Q: What does DFT-PBE give for TiGe (space group F-43m)?
A: The volume is 25.0 Å^3/atom.

Task: estimate the PET-OMat-S (machine-learned potential) result for AuGaSTe (space group Aem2).
Answer: minimum optical phonon frequency ω_min at the Γ point (imaginary modes negative) -35.40 cm-1

Q: What does HSE06@PBE give for MgZn2O3 (space group Imm2) (+2.4% uniaxial strain along [001])?
A: The calculated energy band gap is 3.22 eV.
When MgZn2O3 (alloy, P63mc) is measured, the band gap is 3.99 eV (film, optical transmission).

Task: estimate the DFT (LDA) result for Hf2W2NbN5 (space group Cm).
Answer: N(E) within ~0.2 eV of EF 0.294 states/eV per atom

Task: estimate the DFT (LDA) result for ScCu2InO4 (space group P-3m1) (remark: without LO-TO splitting).
Answer: highest optical phonon frequency at Γ 760 cm-1

Q: What does PW91 give for L12 Pt3Ag (space group Pm-3m)?
A: The Voigt-Reuss-Hill Poisson ratio ν_VRH is 0.367, the polycrystalline longitudinal sound velocity is 3.899 km/s, the aggregate shear-wave velocity VS is 1.787 km/s and the Debye temperature (elastic) is 237.7 K.

Task: estimate the PBE+D3(BJ) result for ordered W0.75Mo0.25S1.5Se0.5 (space group P3m1) (+3% uniaxial strain along [11-20], other dimensions held).
Answer: electron effective mass m* 0.63 m_0

Q: What does MACE-MPA-0 (machine-learned potential) give for Ca2TiSnO6 (space group P4/mmm)?
A: The volume is 12.6 Å^3/atom.

Q: What does MACE-MPA-0 (machine-learned potential) give for Cs2Te3 (space group Cmc21) (remark: doubtful: it relaxed to a cell whose proportions differ from the given one's by over 8%)?
A: The volume is 49.5 Å^3/atom.

Task: estimate the GW (G0W0 from PBE) result for KInClBr (space group P4mm) (+2% biaxial strain in the (100) plane).
Answer: calculated direct gap Eg,dir 4.324 eV

Q: What does revPBE give for LaYLu2O6 (space group Pm) (+1% uniaxial strain along [100])?
A: The harmonic average of the effective mass of holes over crystal directions is 1.099 m_0.

Q: What does DFT-PBEsol give for Sn4As3 (space group R-3m) (remark: doubtful)?
A: The N(E) within ~0.2 eV of EF is 0.335 states/eV per atom.

Q: What does WC give for Ga2AlAs3 (space group Cm)?
A: The calculated direct gap Eg,dir is 0.682 eV.

Task: estimate the DFT-PBEsol result for Ba2TiSnO6 (space group I4/mmm) (on the lattice of Sr2TiSnO6).
Answer: calculated direct gap Eg,dir 3.495 eV

Task: estimate the DFT-PBE result for TiMoN2 (space group R-3m) (at 12 GPa).
Answer: N(E) within ~0.2 eV of EF 0.529 states/eV per atom and average Fermi velocity 5.527 10⁵ m/s

Q: What does rSCAN give for a 2D slab of HfSeS?
A: The calculated energy band gap is 1.23 eV.